Simulation summary

crystal & symmetry & system & experiment & functional & remark & result \\
\hline
Cs4Au6S5 & P31m & - & volume = 32.04 Å³/atom (diffraction) & r2SCAN & - & volume per atom 33.4 A^3/atom \\
cubic BaTiO$_3$ & - & - & band gap = 3.41 eV (thermal gap from high-temperature equilibrium conductivity (above 600 C), conductivity minimum vs PO2) & PBE & - & computed electronic band gap 1.84 eV \\
ordered Si$_{0.5}$Sn$_{0.5}$ & I$\bar{4}$m2 & - & - & PBE & - & E$_{form}$ 0.37 eV/atom \\
wurtzite AlN & P6$_3$mc & - & density = 3.27 g/cm³ (cph, from lattice parameter), a = 3.11 Å (hP4) & LDA & - & mass density 3.318 g cm⁻³; average nearest-neighbor distance 1.879 Å; lattice parameter a 3.093 Å; lattice constant c 4.954 Å; average nearest-neighbor distance at the 4-coordinate N site 1.882 Å \\
ordered W$_{0.5}$Mo$_{0.5}$Se$_2$ & - & 2D slab & - & HSE06 & - & computed smallest direct gap 1.962 eV \\
ordered In$_{0.5}$Ga$_{0.5}$AlO$_3$ & R3 & - & - & PBEsol & - & electron effective mass 0.30 mₑ \\
PbSnBr$_4$ & - & 2D slab & - & PBEsol & - & electron affinity 4.42 eV \\
ordered Ga$_{0.75}$Al$_{0.25}$P$_{0.75}$As$_{0.25}$ & Cm & +3% strain applied along the [010] axis & - & MACE-MPA-0 (machine-learned potential) & - & volume per atom 21.8 A^3/atom \\
In$_4$GaN$_2$As$_3$ & R3m & - & - & PET-OMat-S (machine-learned potential) & - & lowest zone-center optical phonon frequency (negative if imaginary) 29.29 cm^-1 \\
SiTi & Fm$\bar{3}$m & (001) biaxial strain, ε = -1.5% & - & PET-MAD-S 1.6 (machine-learned potential) & without LO-TO splitting & top zone-centre optical mode 450 cm^-1 \\
ordered PbS$_{0.2}$Te$_{0.8}$ & I4/mmm & -1.5% strain applied along the [100] axis & - & PBE & - & strain energy per atom 1.149 meV per atom; σ$_{uniaxial}$ (tensile > 0) -0.717 GPa \\
rutile GeO2 & P42/mnm & +2.25% biaxial strain in the (001) plane, other dimensions held & unstrained GeO2 (rutile, P42/mnm): band gap = 4.68 eV (10 K, optical absorption) & GW (G0W0@PBEsol) & - & computed electronic band gap 2.56 eV \\
PbZn$_5$Se$_3$Te$_3$ & P3m1 & - & - & WC & - & volume per atom 28.0 A^3/atom \\
ZrGeSi$_2$O$_8$ & P2/m & (100) biaxial strain, ε = -2% & - & PBE & - & hole eff. mass (directional harmonic avg.) 1.732 mₑ; strain energy per atom 9.699 meV per atom; average in-plane stress (σ$_{xx}$ + σ$_{yy}$)/2 (tensile > 0) -7.991 GPa \\
MnFe$_2$Ni$_9$ & P$\bar{3}$m1 & +1.5% strain along [1$\bar{1}$00], no Poisson relaxation & - & PBEsol & - & average nearest-neighbor distance 2.463 Å; minimum distance from Fe to its nearest neighbors 2.466 Å; maximum distance from Fe to its first-shell neighbors 2.500 Å \\
GaAlNP & Pm & sheared by +4.5% between the [010] and [100] axes & - & PET-OMat-S (machine-learned potential) & - & strain energy per atom 5.220 meV per atom; τ 2.302 GPa \\
ordered W$_{0.25}$Mo$_{0.75}$Te$_2$ & Imm2 & +1% strain applied along the [100] axis & - & rev-vdW-DF2 & doubtful: the k-points may have missed a band edge, or a crossing of bands & electron effective mass 0.50 mₑ \\
Cu2NiSnS4 & I-4 & -2.25% biaxial strain in the (001) plane, other dimensions held & - & SevenNet-l3i5 (machine-learned potential) & - & strain energy per atom 9.637 meV per atom; average in-plane stress (σ$_{xx}$ + σ$_{yy}$)/2 (tensile > 0) -3.719 GPa \\
ScGa$_2$In$_3$N$_6$ & Cm & - & - & PET-MAD-S 1.6 (machine-learned potential) & - & bulk modulus K 151 GPa \\
MgCu$_6$O$_7$ & C2/m & - & - & r2SCAN & - & magnetic moment per atom 0.27 Bohr magnetons per atom \\
Cu3Zn3OS5 & P3m1 & at 1 GPa & - & LDA & - & near-Fermi-level density of states (DOS, window half-width ≈ 0.4 eV) 0.231 states/eV per atom \\
ZrWMo$_2$N$_4$ & P$\bar{3}$m1 & (11$\bar{2}$0) biaxial strain, ε = -1% & - & PBE & - & strain energy per atom 4.745 meV per atom; average in-plane stress (σ$_{xx}$ + σ$_{yy}$)/2 (tensile > 0) -6.823 GPa \\
ordered Ge$_{0.5}$Sn$_{0.5}$O$_2$ & P$\bar{6}$m2 & - & - & rigid-ion Morse (force field) & - & volume per atom 24.7 A^3/atom \\
SnZnSe$_2$ & R$\bar{3}$m & - & - & PBE & doubtful: it includes the strain energy of another functional's geometry & E$_{form}$ -0.38 eV/atom \\
Li$_2$SnCSiO$_7$ & P2$_1$/m & - & - & PBEsol & - & mass density 3.340 g cm⁻³; average nearest-neighbor distance 1.606 Å; lattice parameter a 5.090 Å; length of lattice vector b 6.527 Å; lattice constant c 8.536 Å; angle β between the conventional lattice vectors a and c 93.33 degrees \\
FeCoNi & I4mm & - & - & PBEsol & - & near-Fermi-level density of states (DOS, window half-width ≈ 0.2 eV) 1.146 states/eV per atom; Fermi-surface average of v$_F$ 2.606 10⁵ m/s; spin polarisation of the electronic states near the Fermi level -65.30 %; highest spin magnetic moment among all atomic sites 2.458 Bohr magnetons; unscreened plasma energy averaged over polarisation directions 6.017 eV; unscreened plasma energy in the basal plane 6.167 eV \\
chalcopyrite AgAlSe2 & I-42d & +3% biaxial strain in the (110) plane, other dimensions held & - & PET-MAD-S 1.6 (machine-learned potential) & - & lowest zone-center optical phonon frequency (negative if imaginary) 38.08 cm^-1 \\
HgCuSTe & R3m & - & - & LDA & doubtful: it includes the strain energy of another functional's geometry & E$_{form}$ -0.03 eV/atom \\
FeNbSe$_4$ & P2/m & - & - & rev-vdW-DF2 & - & near-Fermi-level density of states (DOS, window half-width ≈ 0.2 eV) 0.548 states/eV per atom; spin polarisation of the electronic states near the Fermi level -46.54 %; highest spin magnetic moment among all atomic sites 0.843 Bohr magnetons \\
ordered HfW$_{0.5}$Mo$_{0.5}$N$_2$ & C2/m & P = 4.5 GPa & - & PBEsol & - & volume per atom 10.5 A^3/atom \\
Pb$_2$WO$_5$ & C2/m & - & optical gap = 3.9 eV (at an unstated temperature, by ultraviolet and visible reflectance, on a powder) & PBEsol & - & computed electronic band gap 2.87 eV \\
Cu$_2$WS$_4$ & P$\bar{4}$2m & (001) biaxial strain, ε = +1.5% & - & PBE+D3(BJ) & without LO-TO splitting & top zone-centre optical mode 448 cm^-1 \\